Calculated properties

We ran LDA (VWN) on GdPtPO (P4/nmm) and found that its net magnetic moment μ is 1.7 μB per atom.

We ran AM05 on trigonal IrNi3Ti6Al2 (P3m1) and found that its net magnetic moment μ is 0.0 μB per atom.

When Mn4C (Pm-3m) (on the lattice of Mn4N) is calculated with PBEsol (remark: doubtful), the net magnetic moment μ is 0.1 μB per atom.

We ran optB86b-vdW+U on hexagonal LaCmBr3Cl3 (P-6) and found that its net magnetic moment μ is 0.9 μB per atom.

We ran M06-SX on monoclinic CuP2VS6 (P2/c) (remark: not the ground state) and found that its net magnetic moment μ is 0.2 μB per atom.

We ran LDA on trigonal MnS2 (P-3m1) and found that its net magnetic moment μ is 0.8 μB per atom.

We ran PBEsol on rhombohedral YCo3 (R-3m) (+1.6% axial strain in the [0001] direction) and found that its net magnetic moment μ is 0.8 μB per atom. Measurements on YCo3 (R-3m) find a net moment of 0.45 μB/atom (by vibrating-sample magnetometry, on a powder).

We ran HSE06 on MgMnRh2 (Fm-3m) (remark: not the ground state) and found that its net magnetic moment μ is 1.2 μB per atom.

When rhombohedral Cr2SSe2 (R-3m) is calculated with rev-vdW-DF2, the net magnetic moment μ is 1.2 μB per atom.

We ran WC on orthorhombic BiNiO3 (Imma) and found that its net magnetic moment μ is 0.1 μB per atom.

We ran r2SCAN+SOC on rhombohedral BaCoCu2 (R-3m) and found that its net magnetic moment μ is 0.5 μB per atom.

We ran SOGGA11 on orthorhombic Nb2CoAl3 (Cmmm) and found that its net magnetic moment μ is 0.1 μB per atom.